B1 InN, Mn-on-In substitution, 1 out of 16 by PET-OMat-S (machine-learned potential) => substitutional energy 0.07 eV
Br2Pb (Pnma), 2D sheet, 1 monolayer by LDA => cleaving energy 0.12 J m-2
zincblende HgTe, (1 1 0) surface plane, film thickness 11.5 Å by MACE-MPA-0 (machine-learned potential) => specific surface energy 0.10 J m-2
Hf2O8TiV (Pm), Cl-on-O substitution (site 3 of 8), 1 out of 16 by GGA-PBEsol => cell spin magnetic moment 3 μ_B, largest local spin magnetic moment μ_spin 1.160 μ_B
C3N3Nb4V2 (C2/m) by PET-OMat-S (machine-learned potential) (remark: without LO-TO splitting) => highest Γ-point phonon frequency 669 cm^-1
Au3W (Fm-3m) by GGA-PBEsol (remark: doubtful: the cell and its end members may not have kept one structure) => enthalpy of mixing ΔH_mix with respect to pure Im-3m tungsten and Im-3m gold 501.2 meV/atom
TaMoC2 (P-6m2), (11-20) surface, 8.9 Å film by r²SCAN => specific surface energy 3.06 J m-2
rock-salt CaSe (Fm-3m), (110) surface, 10.5 Å film by GGA-PBE => electron affinity (EA) 2.58 eV; vs experiment: CaSe (Fm-3m): electron affinity = 2.32 eV (temperature dependence of conductivity and thermionic emission)
CMo (F-43m), (1 1 0) surface plane, film thickness 8.2 Å by GGA-PBEsol => specific surface energy 2.07 J m-2
MnPtS2Se2, 2D sheet by WC => largest local spin magnetic moment μ_spin 2.975 μ_B
Al4AsPSb2 (I-4) by GGA-PBEsol => Vickers hardness (empirical model) 5.238 GPa, longitudinal sound speed in the polycrystalline material 5.438 km/s, transverse elastic wave velocity in the polycrystal 3.033 km/s, Debye temperature (elastic) 343.0 K
MoN3Nb2 (Cmcm), neutral vacant Nb site, relative to the pure elements, supercell of 36 atoms by r²SCAN => energy of formation 0.61 eV
ordered W0.5Mo0.5Te2 (P-6m2), neutral Cu at an interstitial site, 24-atom simulation cell by rev-vdW-DF2 => theoretical E_gap (HOMO-LUMO) 0.000 eV
Al2Ge2La (P-3m1), (11-20) surface plane, film thickness 6.5 Å by GGA-PBE => density of states within about 0.2 eV of the Fermi energy 0.329 states/eV per atom
ordered In0.6Ga0.4Sb (C2), (1 0 0) surface plane, film thickness 20.1 Å by GGA-PBE => electron affinity (EA) 4.05 eV
chalcopyrite CdP2Sn, (1 1 0) surface plane, film thickness 8.3 Å by optB88-vdW => IP 5.35 eV
ordered GaAs0.25Sb0.75 (Cm), (0 1 0) surface plane, film thickness 8.5 Å by GGA-PBEsol => specific surface energy 0.55 J m-2
NbSi6Ta2 (C222), (0 0 1) surface plane, film thickness 13.2 Å by PET-OMAD-S (machine-learned potential) => specific surface energy 2.29 J m-2
CaO6SrTi2 (I-42m), (1 0 0) surface plane, film thickness 5.5 Å by rigid-ion Morse (force field) => specific surface energy 1.34 J m-2
Ni3Te2 (P21/m), (0 1 0) surface plane, film thickness 3.8 Å by LDA => workfunction 4.78 eV
rocksalt NTi, B-on-N substitution, 1 out of 16 by GGA-PBE => density of states within about 0.4 eV of the Fermi energy 0.418 states/eV per atom
B2 CoFe (Pm-3m), (110) surface, 10.0 Å film by revPBE => magnetization M 2.29 Bohr magnetons per atom
α-N4Si3, Ge-on-Si substitution (site 2 of 2), 1 out of 12 by GGA-PBEsol (remark: doubtful: it includes the strain energy of another functional's geometry) => substitutional energy 2.51 eV
Cd5HgS6 (P3m1), neutral Hg-on-Cd antisite (site 4 of 5), 36-atom cell, from the pure elements by LDA (remark: doubtful: it includes the strain energy of another functional's geometry) => energy of formation 0.85 eV